{"compound": "SiHfSe4", "space_group": "Cmmm", "method": "DFT (PBE)", "cell volume per atom [Å³/atom]": 23.8}
{"compound": "rhombohedral Ni3Pd3Al2", "space_group": "R3m", "system": "at 20 GPa", "method": "DFT (PBEsol)", "cell volume per atom [Å³/atom]": 11.7}
{"compound": "orthorhombic Pt2GeSi", "space_group": "Pmn21", "system": "at 5 GPa", "method": "MACE-MPA-0 (machine-learned potential)", "cell volume per atom [Å³/atom]": 15.5}
{"compound": "tetragonal AlCu", "space_group": "P4/mmm", "method": "DFT (r2SCAN)", "cell volume per atom [Å³/atom]": 13.0, "measured": "AlCu (C2/m): volume = 14.03 Å³/atom (diffraction)"}
{"compound": "monoclinic Co3NiSi8", "space_group": "C2/m", "system": "-3.6% uniaxial strain along [001]", "method": "r2SCAN+rVV10", "cell volume per atom [Å³/atom]": 12.3}
{"compound": "orthorhombic Si3C2Ge", "space_group": "Imm2", "system": "-0.8% uniaxial strain along [100]", "method": "PET-MAD-S 1.6 (machine-learned potential)", "cell volume per atom [Å³/atom]": 13.0}
{"compound": "rhombohedral ScGaSe2Te", "space_group": "R3m", "method": "PBE+D3(BJ)", "cell volume per atom [Å³/atom]": 24.2}
{"compound": "hexagonal HfZrAu2Al2", "space_group": "P-62m", "method": "DFT (PBEsol)", "cell volume per atom [Å³/atom]": 18.1}
{"compound": "tetragonal Cu4WO4", "space_group": "I4/mmm", "method": "DFT (LDA)", "cell volume per atom [Å³/atom]": 10.3}
{"compound": "rhombohedral Nb2Ta3Ru3", "space_group": "R-3m", "system": "at 3 GPa", "method": "PET-OMat-S (machine-learned potential)", "cell volume per atom [Å³/atom]": 16.7}
{"compound": "θ-dinickel silicide", "space_group": "P63/mmc", "method": "GFN1-xTB (tight binding)", "cell volume per atom [Å³/atom]": 12.7, "measured": "volume = 10.51 Å³/atom (diffraction)"}
{"compound": "RuCoNi2", "space_group": "C2/m", "method": "SevenNet-l3i5 (machine-learned potential)", "cell volume per atom [Å³/atom]": 11.6}
{"compound": "cubic Na4H3F", "space_group": "Pm-3m", "method": "rev-vdW-DF2", "cell volume per atom [Å³/atom]": 13.7}
{"compound": "rutile titanium dioxide", "space_group": "P42/mnm", "method": "SCAN", "cell volume per atom [Å³/atom]": 10.4, "measured": "volume = 10.39 Å³/atom (300 K, diffraction)"}
{"compound": "tetragonal Mg3PdCo8", "space_group": "P-4m2", "method": "SevenNet-l3i5 (machine-learned potential)", "cell volume per atom [Å³/atom]": 13.3}
{"compound": "tetragonal Ba3TiO5", "space_group": "I4/mcm", "method": "PET-OMAD-S (machine-learned potential)", "cell volume per atom [Å³/atom]": 17.2}